First-principles data

Q: What does PBEsol give for the Cd4ZnSeTe4 (11-20) surface (space group R3m) (4.5-Å-thick slab)?
A: The ionization potential is 5.45 eV.

Task: estimate the r²SCAN+rVV10 result for ordered Mg0.5Hg0.5I (space group R-3m).
Answer: computed smallest direct gap 3.402 eV

Task: estimate the PBEsol result for double perovskite NaBa2O6I.
Answer: longitudinal speed of sound in a polycrystal 5.094 km/s, transverse speed of sound in a polycrystal 2.945 km/s and elastic Debye temperature 397.6 K

Q: What does r2SCAN give for Ag2GeS3 (space group Imm2)?
A: The computed band gap is 0.15 eV.
In the lab, Ag2GeS3 (Cmc21) shows an optical gap of 2.04 eV (extrapolated as for an indirect gap, at an unstated temperature, by diffuse reflectance, on a polycrystalline sample).

Task: estimate the r2SCAN result for Sc2Fe3Si (space group P63/mmc).
Answer: lattice constant a 5.002 Å and lattice constant c 8.060 Å
In the lab, it shows a = 4.962, c = 8.079 Å (Mg2Cu3Si type, X-ray diffraction).

Q: What does HSE12s give for a neutral In vacancy in Ag4CuIn (space group P3m1) (24-atom cell)?
A: The density of states within about 0.4 eV of the Fermi level is 0.263 states/eV per atom.

Q: What does PBEsol give for Co3NiPt4 (space group I4/mmm)?
A: The energy of mixing from CoPt and NiPt in the P4/mmm structure is 3.301 meV/atom.

Task: estimate the PBEsol+U+SOC result for the SmAu2Si2 (100) surface (space group I4/mmm) (4.3-Å-thick slab).
Answer: density of states within about 0.2 eV of the Fermi level 0.629 states/eV per atom, largest spin moment on one atom 5.707 μB and largest orbital moment on one atom, in size 1.448 μB

Task: estimate the PBEsol result for the TiCo2NiSi2 (100) surface (space group Pmn21) (3.6-Å-thick slab).
Answer: ionization potential 3.93 eV

Q: What does OFR2 give for TiCu5 (space group F-43m)?
A: The volume is 12.3 Å³ per atom.

Task: estimate the r2SCAN result for LaRh2P2 (space group P4/nmm).
Answer: density of states within about 0.2 eV of the Fermi level 0.549 states/eV per atom

Q: What does mBEEF give for the YHfP2 (11-20) surface (space group R-3m) (3.8-Å-thick slab) (remark: doubtful: it includes the strain energy of another functional's geometry)?
A: The surface energy is 1.26 J/m².

Q: What does r2SCAN give for the (110) surface of yttrium hexaboride (YB6) (space group Pm-3m) (14.4-Å-thick slab)?
A: The surface energy is 2.84 J/m².

Task: estimate the r²SCAN+rVV10 result for Se replacing S (site 2 of 2) in Al2S2ClBr (space group Cm) (sublattice concentration 1/12).
Answer: substitution energy 0.53 eV

Task: estimate the PBEsol result for the Mg2Rh (001) surface (space group Cmcm) (13.4-Å-thick slab).
Answer: surface energy 0.93 J/m²

Q: What does MACE-MPA-0 (machine-learned potential) give for Nb3O2N (space group P4/mmm)?
A: The energy of mixing from NbO and NbN in the Pm-3m structure is 25.75 meV/atom.